At the SevenNet-0 (machine-learned potential) level, the (100) face of RbNiFeAs2 (I-4m2) (t_film = 7.6 Å) shows a surface energy per unit area of 0.7 J m⁻².

According to PBEsol, Mn_Co (next to 4 Co, 4 Ni and 4 Pt) in FeCo3PtNi3 (P-4m2) (site fraction 1/12) has an energy of substitution of -0.1 eV.

According to r2SCAN, V substituting for Ge in β-Ge3N4 (P63/m) (1 in 12) has a net magnetic moment of the simulation cell (spin only) of 1 μ_B and a largest local spin magnetic moment μ_spin of 0.957 μ_B.

According to PBE, YAl3P3N (Cm) has a cell volume per atom of 20 A^3/atom.

According to PBE, the (100) face of TiVO4 (Cmmm) (t_film = 9.8 Å) has an average nearest-neighbor distance of 1.873 Å, a slab thickness between the outermost nuclei of 8.993 Å and a minimum nearest-neighbour distance of 1.790 Å.

At the r2SCAN level, Zr_Hf in ordered Hf0.5Ti0.5O2 (Pmc21) (site fraction 1/4) shows an a of 3.862 Å, a length of lattice vector b of 9.344 Å, a cell length c of 6.137 Å, a mean distance between the dopant and its 5 nearest neighbours of 2.028 Å and a ΔV/V (per-atom volumes) of 0.201 %.

At the r2SCAN level, V_Mo× in ordered W0.5Mo0.5O3 (P4mm) (32-atom cell, chemical potentials of the pure elements) (remark: doubtful: it includes the strain energy of another functional's geometry) shows an E_form of 19.3 eV.

According to PBEsol, Co_Cr in a sheet of Cr2F3Cl3 (25% Co doping) (remark: doubtful: the result may owe much to the strain of another method's geometry) has an electron affinity χ of 5.9 eV.

At the TPSS level, LaAg2 (Fd-3m) (remark: doubtful: it includes the strain energy of another functional's geometry) shows a formation energy per atom of -0.1 eV/atom.

At the r²SCAN+rVV10 level, Hf2Cd (I4/mmm) shows a density of states within about 0.2 eV of the Fermi energy of 0.637 states/eV per atom and a ⟨vF⟩ of 3.522 10⁵ m/s.

According to rev-vdW-DF2, a 2D slab of tungstenite (WS2) (P63/mmc) (thickness of 3 layers) has an E_vac − E_VBM of 5.4 eV. When WS2 (R3m) is measured, the ionisation energy is 5.74 eV (film, 1 layer).

At the r2SCAN level, Se_Br in Mg4AsBr3Cl2 (P31m) (site fraction 1/9) shows a net magnetic moment of the simulation cell (spin only) of 0.999 μ_B and a largest local spin magnetic moment μ_spin of 0.287 μ_B.

At the r2SCAN level, H_i× in CoNiSi4 (P4/mmm) (24-atom cell, chemical potentials of the pure elements) shows an E_form of 1.2 eV.

At the PBEsol level, AuCuSb2 (P-3m1) shows a density of states within about 0.2 eV of the Fermi energy of 0.423 states/eV per atom and a ⟨vF⟩ of 8.125 10⁵ m/s.

At the PBE level, the (111) face of cuprite-type Ag2O (t_film = 10.7 Å) shows a calculated electronic band gap of 0.5 eV. Experiment gives Ag2O (Pn-3m) a band gap of 1.46 eV (p-type).

According to PBE, the (100) face of TiCd (P4/nmm) (t_film = 8.6 Å) has a density of states within about 0.2 eV of the Fermi energy of 1.055 states/eV per atom.

According to PBE, the (110) face of PbBi (P4/mmm) (t_film = 7.5 Å) (remark: doubtful) has a density of states within about 0.2 eV of the Fermi energy of 0.581 states/eV per atom.

According to PBEsol, the (111) surface of delta-TiH2 (Fm-3m) (12.8 Å film) has a density of states within about 0.2 eV of the Fermi energy of 0.711 states/eV per atom.

According to PBE+D3(BJ), a sheet of Bi2Sb2Se3Te3 (Cm) (2 layers) has a calculated electronic band gap of 0.4 eV.

At the LDA level, the (110) face of Fe2CoAu (Pmmm) (t_film = 8.7 Å) (remark: doubtful) shows a spin polarization around the Fermi energy of -76.36 %.

At the rev-vdW-DF2 level, a 2D slab of Ge2C3 (R3m) (thickness of 2 layers) (remark: doubtful) shows a cleaving energy of 0.5 J m⁻².

At the PBE level, a neutral Bi interstitial in NaBi (P4/mmm) (32-atom cell) shows a displacement d_max of the most displaced host atom of 1.108 Å.

At the r2SCAN level, C_N in HfWN2 (P-6m2) (site fraction 1/18) shows an a of 2.934 Å, a cell length c of 5.889 Å, a mean distance between the dopant and its 6 nearest neighbours of 2.243 Å and a ΔV/V (per-atom volumes) of 0.174 %.

According to PBEsol, N_S (5-fold site) in a sheet of ordered Sb2S1.5Te1.5 (site fraction 1/6) (remark: doubtful) has a work function Φ of 5.1 eV.